Calculated properties

tetragonal NaAg2PS4 in No. 113 | DFT (LDA) | theoretical bandgap energy: 1.29 eV
hexagonal Hf3C2 in No. 194 | AM05 | theoretical bandgap energy: 0.00 eV
beta-Ge3N4, started as P63/m | HSE06@PBE | theoretical bandgap energy: 3.60 eV
rhombohedral GeSiCSn in No. 160 | DFT (LDA) | theoretical bandgap energy: 0.00 eV
Zn4HfSiO8 in I-4 | PBE0@PBE | theoretical bandgap energy: 5.06 eV
rock-salt MgSe in No. 225 | WC | theoretical bandgap energy: 1.81 eV; vs measured: MgSe (zinc blende, F-43m): band gap 4.05 eV (300 K)
trigonal Y2O3 in No. 164, on the lattice of La2O3 | GW (G0W0@PBE) | theoretical bandgap energy: 4.45 eV; vs measured: unstrained Y2O3 (Ia-3): band gap 5.5 eV
orthorhombic In3PAs2 in No. 44 | B3LYP | theoretical bandgap energy: 0.88 eV; vs measured: In3PAs2 (alloy, F-43m): band gap 0.7 eV (0 K, transmission edge and photoluminescence)
Sb2SeTe2 in C2/m, +1% biaxial strain in the (001) plane | HSE03 | theoretical bandgap energy: 0.23 eV; vs measured: unstrained Sb2SeTe2 (alloy, R-3m): band gap 0.38 eV (4.2 K, infrared transmission)
tetragonal SrAgOF in No. 129 | GLLB-SC | theoretical bandgap energy: 1.55 eV
rhombohedral FeCoSi4 in No. 166, at 5 GPa | rev-vdW-DF2 | theoretical bandgap energy: 0.00 eV
monoclinic Ti2MoIrSi4 in No. 6 | optB88-vdW | theoretical bandgap energy: 0.00 eV
InP | RPBE | theoretical bandgap energy: 0.45 eV; vs measured: band gap 1.42 eV (zincblende, direct)
rhombohedral AlGa3O6 in No. 146, +2% biaxial strain in the (0001) plane | HSE06@PBE | theoretical bandgap energy: 4.29 eV; vs measured: Al0.5Ga1.5O3 (alloy, monoclinic beta, C2/m): band gap 5.15 eV (film, XPS energy loss onset)
SbVSe4, 2D form | HSEsol | theoretical bandgap energy: 0.00 eV
orthorhombic MgCdHF3 in No. 63, +1.5% biaxial strain in the (001) plane, other dimensions held | DFT-PBEsol | theoretical bandgap energy: 4.04 eV
trigonal Ti4S7Se in No. 156, on the lattice of Sn4S7Se | r2SCAN+D3(BJ) | theoretical bandgap energy: 0.27 eV
trigonal SnSi4C5 in No. 156, at 6 GPa | GFN1-xTB (tight binding) | theoretical bandgap energy: 2.05 eV
monoclinic HfWSi4 in No. 13 | DFT-PBEsol | theoretical bandgap energy: 0.00 eV
TiSn2S6, sheet | DFT-HSE06 | theoretical bandgap energy: 1.44 eV
cubic Mg3Al in No. 221 | DFT-PBEsol | theoretical bandgap energy: 0.00 eV
MgO | r2SCANh | theoretical bandgap energy: 6.49 eV; vs measured: band gap 7.7 eV (approximate)
orthorhombic Cs4ClBr3 in No. 65, -1% biaxial strain in the (001) plane | HSE06@PBE | theoretical bandgap energy: 5.53 eV
orthorhombic Sn3SiO8 in No. 71 | PBE0@PBE | theoretical bandgap energy: 3.64 eV
cubic AlB3P4 in No. 215 | MS2 | theoretical bandgap energy: 1.35 eV
monoclinic MgZnO2 in No. 8, -2% biaxial strain in the (001) plane | PBE+D3(BJ) | theoretical bandgap energy: 1.73 eV; vs measured: MgZnO2 (alloy, P63mc): band gap 4.5 eV (film)
trigonal MgZn5O6 in No. 156 | HSE06@PBE | theoretical bandgap energy: 2.80 eV
rhombohedral ScGa2AlO6 in No. 146, -0.75% biaxial strain in the (0001) plane | DFT-PBEsol | theoretical bandgap energy: 4.21 eV
orthorhombic V3B4 in No. 71, +1% biaxial strain in the (010) plane | DFT (LDA) | theoretical bandgap energy: 0.00 eV
trigonal HfSSe in No. 156 | GW (G0W0@PBE) | theoretical bandgap energy: 1.27 eV
rhombohedral CuBiF4 in No. 166 | HSE03 | theoretical bandgap energy: 2.35 eV
wolframite NiWO4, no spin | DFT (LDA) | theoretical bandgap energy: 0.00 eV; vs measured: NiWO4 (wolframite, P2/c): band gap 2.97 eV